Calculations on ZrNbN₂ (P4/mmm) (uniaxially strained by +2% along [001]) with PET-OMat-S (machine-learned potential) yield a volume per atom of 11.7 Å3/atom.

With DFT-PBEsol, we obtain for Cu₃PAs (P6̄m2) (external pressure of 4 GPa) a volume per atom of 16.2 Å3/atom.

Calculations on BP (P-6m2) (started as WC type) with GFN1-xTB (tight binding) yield a volume per atom of 11.0 Å3/atom. In the lab, BP (F-43m) shows a volume of 11.68 Å³/atom (diffraction).

With MACE-MPA-0 (machine-learned potential), we obtain for FeNiTe2 (P-3m1) (-4.5% biaxial strain in the (10-10) plane) a volume per atom of 17.6 Å3/atom.

With DFT (LDA), we obtain for Ta₂O₅ (I4/mmm) a volume per atom of 18.5 Å3/atom. In experiments on Ta2O5 (Pmmm), the volume is 12.73 Å³/atom (diffraction).

With PET-MAD-S 1.6 (machine-learned potential), we obtain for Ag3Cu3Sn2 (Pm) (+1.6% biaxial strain in the (001) plane) a volume per atom of 16.6 Å3/atom.

With rev-vdW-DF2, we obtain for SrGa₂ (P6/mmm) (uniaxially strained by -4.5% along [11̄00]) a volume per atom of 24.8 Å3/atom.

Calculations on Mg₂HfZrO₆ (P4/mmm) with DFT-PBEsol yield a volume per atom of 13.4 Å3/atom.

With DFT-PBE, we obtain for SrHf₇ (Pmm2) (+2.25% (001) biaxial strain) a volume per atom of 25.0 Å3/atom.

With SevenNet-0 (machine-learned potential), we obtain for In3Li5O4 (C2/m) a volume per atom of 14.5 Å3/atom.

With SevenNet-0 (machine-learned potential), we obtain for Fe₄Co₃Ni (Cmmm) (uniaxially strained by -0.75% along [010]) (remark: doubtful: it relaxed to a cell whose proportions differ from the given one's by over 8%) a volume per atom of 11.5 Å3/atom.

Calculations on Cd6SSe2Te3 (Cm) (-1.5% biaxial strain in the (001) plane) with DFT-PBE yield a volume per atom of 31.9 Å3/atom.

With DFT-PBEsol, we obtain for Ba₂TiSnO₆ (P4/mmm) a volume per atom of 13.3 Å3/atom.

With DFT-PBEsol, we obtain for Co₂Cu₃ (R3̄m) (-1.5% (0001) biaxial strain) a volume per atom of 10.7 Å3/atom.

Calculations on YSc₄GaN₆ (Cm) (+1% (100) biaxial strain) with DFT-r2SCAN yield a volume per atom of 12.0 Å3/atom.

Calculations on LaAu (Cmcm) (-0.5% biaxial strain in the (001) plane) with PET-OMat-S (machine-learned potential) yield a volume per atom of 27.8 Å3/atom.

With DFT-PBEsol, we obtain for hexagonal NiSe (P6₃/mmc) a volume per atom of 14.7 Å3/atom. In the lab, it shows a volume of 15.55 Å³/atom (diffraction).

With DFT-r2SCAN, we obtain for FeB-type TiSi (Pnma) a volume per atom of 14.7 Å3/atom.

Calculations on ZnMnTe₂ (Pmmm) (+2.25% (010) biaxial strain) with DFT-PBEsol yield a volume per atom of 23.0 Å3/atom.

With DFT-PBEsol, we obtain for Ag₂NiSn (Fm3̄m) a volume per atom of 16.3 Å3/atom.

With DFT-PBEsol, we obtain for In₅N₂As₃ (R3m) a volume per atom of 22.6 Å3/atom.

With PET-OMat-S (machine-learned potential), we obtain for CdZnSe2 (Cm) (-2.4% biaxial strain in the (001) plane) a volume per atom of 26.0 Å3/atom.

Calculations on HfMoN2 (P-6m2) (at 3 GPa) with LAK yield a volume per atom of 11.1 Å3/atom.

With DFT-PBE, we obtain for Mn6AuInC2 (P4/mmm) a volume per atom of 12.4 Å3/atom.

Calculations on SrAl₂HfO₆ (R32) with DFT-PBEsol yield a volume per atom of 10.1 Å3/atom.

Calculations on LiInO₂ (I4₁/amd) (+2.4% (001) biaxial strain) with DFT-PBEsol yield a volume per atom of 11.1 Å3/atom.

With PET-OMat-S (machine-learned potential), we obtain for AlInGa₆As₈ (I4̄2m) (uniaxially strained by -0.5% along [100]) a volume per atom of 24.4 Å3/atom.

Calculations on AlAg₃ (Pm3̄m) with PET-OMat-S (machine-learned potential) yield a volume per atom of 17.1 Å3/atom.

Calculations on WMo₆ (Fmmm) (+1.5% (001) biaxial strain) with r2SCAN+rVV10 yield a volume per atom of 15.9 Å3/atom.

With DFT-PBEsol, we obtain for RuNiGeSi (P2₁/m) a volume per atom of 13.4 Å3/atom.

Calculations on TaNbRu₆ (P4/mmm) (uniaxially strained by +0.75% along [100]) with DFT-PBEsol yield a volume per atom of 14.3 Å3/atom.

Calculations on InAlO3 (R3c) (+0.5% biaxial strain in the (10-10) plane) with SevenNet-0 (machine-learned potential) yield a volume per atom of 10.6 Å3/atom.